orthorhombic tridymite (SiO₂) (space group C222₁, orthorhombic), +0.8% uniaxial strain parallel to [100] | non-SCC DFTB (tight binding) | volume: 14.1 A^3/atom; vs observed: unstrained SiO2 (C2221): volume = 15.08 Å³/atom (diffraction)
CoFeB (space group Ima2, orthorhombic), (001) biaxial strain, ε_∥ = +1.6%, ε_⊥ = 0 | PBEsol | N(E) within ~0.2 eV of E_F: 0.718 states/eV per atom | spin polarization around the Fermi energy: -24.49 % | largest atomic spin magnetic moment: 2.031 μB | mean biaxial stress (tension positive): 9.242 GPa
Tl₂CdSnTe₄ (space group I4̄2m, tetragonal), -1.5% uniaxial strain parallel to [110] | LDA (remark: doubtful: the gap is so narrow that the bands may be inverted) | hole effective mass (harmonic mean over directions): 0.421 m_e
ordered GaTe₀.₃₇₅Se₀.₃₇₅S₀.₂₅ (space group Cm, monoclinic) | SevenNet-0+D3(BJ) (machine-learned potential) | bulk modulus B: 27 GPa
NaPb₃ (space group P4/mmm, tetragonal), -1.5% (110) biaxial strain | SevenNet-0 (machine-learned potential) (remark: doubtful) | E_strain: 1.684 meV/atom | mean biaxial stress (tension positive): -0.593 GPa
PbSi2N4 (space group P21/m) | GFN1-xTB (tight binding) | lowest ω_opt(Γ) (< 0 if imaginary): 54.73 cm^-1
MgAs₂O₆ (space group Cmmm, orthorhombic) | LDA (remark: doubtful: it includes the strain energy of another functional's geometry) | configurational energy (P42/mnm ordering taken as zero): 42.22 meV/atom
ordered Ge₀.₅Si₂Sn₀.₅C₂ (space group P3m1, trigonal), at 4 GPa | r2SCAN+rVV10 | N(E) within ~0.2 eV of E_F: 0.166 states/eV per atom
CdMg5Te6 (space group C2) | LDA | hole effective mass (harmonic mean over directions): 0.472 m_e
RuCuAl₂ (space group Cmmm, orthorhombic) | PBEsol | lattice parameter a: 5.717 Å | cell length b: 24.04 Å | c-axis lattice parameter: 3.037 Å | density: 6.958 g/cm^3 | mean nearest-neighbor separation: 2.553 Å | shortest Ru–neighbor distance in the first coordination shell: 2.536 Å
β-LiVAsO₅, +1.5% uniaxial strain parallel to [100] | PBE | volume: 12.0 A^3/atom; vs observed: unstrained LiVAsO5 (Pnma): volume = 11.39 Å³/atom (diffraction)
NaH (space group Fm3̄m, cubic) | MACE-MPA-0 (machine-learned potential) | bulk modulus B: 23 GPa; vs observed: bulk modulus = 19 GPa (NaCl)
Ba2SnTiO6 (space group Fm-3m), at 3 GPa | PBE | computed min. direct gap: 3.167 eV
Pt | revTPSS | bulk modulus B: 291 GPa; vs observed: bulk modulus = 279 GPa
ZnRh₂O₄ spinel, +2% (001) biaxial strain | CHGNet 0.3.0 (machine-learned potential) | E_strain: 3.882 meV/atom | mean biaxial stress (tension positive): 2.798 GPa
RbBiV₂O₇ (space group Pmc2₁, orthorhombic) | PBE+U | lattice parameter a: 11.03 Å | cell length b: 5.221 Å | c-axis lattice parameter: 5.314 Å
V₂CN (space group P4/mmm, tetragonal) | PBE+D2 | N(E) within ~0.2 eV of E_F: 0.659 states/eV per atom | average Fermi velocity: 4.514 10⁵ m/s
Co (space group Fm3̄m, cubic) | PBE | density: 8.990 g/cm^3 | mean nearest-neighbor separation: 2.488 Å | lattice parameter a: 3.518 Å | average distance from the Co site to its 12 nearest neighbors: 2.488 Å; vs observed: density = 8.7 g/cm³ (α, fcc, high-temperature phase), a = 3.561 Å (cubic)
YInAlN₃ (space group P2₁, monoclinic), applied [100]–[010] shear of +2.4% | PBE | computed band-gap energy: 1.94 eV
Sr₂AlTaO₆ (space group C2/m, monoclinic), +3% uniaxial strain parallel to [010] | PET-OMat-S (machine-learned potential) | volume: 12.3 A^3/atom
ordered AlAs₀.₇₅Sb₀.₂₅ (space group R3m, rhombohedral), at 4 GPa | r2SCANh | computed band-gap energy: 1.30 eV
Y₃Sc₂InN₆ (space group P3m1, trigonal), +1% (0001) biaxial strain | PET-MAD-S 1.6 (machine-learned potential) | E_strain: 3.072 meV/atom | mean biaxial stress (tension positive): 3.674 GPa
ordered In₀.₅Ga₀.₂₅Al₀.₂₅N (space group I4̄2m, tetragonal) | PBE | average electron effective mass: 0.10 m_e
TaTi₂C₂Si (space group P6̄m2, hexagonal) | SevenNet-0 (machine-learned potential) | volume: 12.4 A^3/atom
IrAl (space group Pnma) | LAK (remark: doubtful: it includes the strain energy of another functional's geometry) | formation energy: -0.74 eV atom⁻¹; vs observed: IrAl (Pm-3m): formation enthalpy = -185.5 kJ/mol (powder, direct synthesis calorimetry)
Na₃GdBr₆ (space group R3, rhombohedral), -0.75% uniaxial strain parallel to [0001] | PET-OMat-S (machine-learned potential) | E_strain: 0.098 meV/atom | uniaxial stress σ (positive in tension): -0.129 GPa
KF (space group Fm-3m), at 7.5 GPa | rSCAN (remark: doubtful) | hole effective mass (harmonic mean over directions): 2.404 m_e
Ba₂LaNbO₆ (space group Fm3̄m, cubic) | r2SCAN0 | computed min. direct gap: 5.542 eV
MoNi₂P₁₂ (space group C2/c, monoclinic) | PBE | largest atomic spin magnetic moment: 0.000 μB
SnSeN2S (space group I-4m2), +2% uniaxial strain along [110], other dimensions held | WC | E_strain: 2.938 meV/atom | uniaxial stress σ (positive in tension): 2.945 GPa
VCrCl₆, 2D slab, ΔL/L_0 = +1% along the in-plane direction orthogonal to a shortest lattice vector, other dimensions clamped | HSE06 (remark: doubtful: the cells may differ in a second way, such as a distortion that only some of them made, so their differences needn't come from the stated change) | computed band-gap energy: 2.91 eV
Nb₃Mo₃CN₅ (space group P3m1, trigonal) | PBE | net magnetic moment μ: 0.03 μB/atom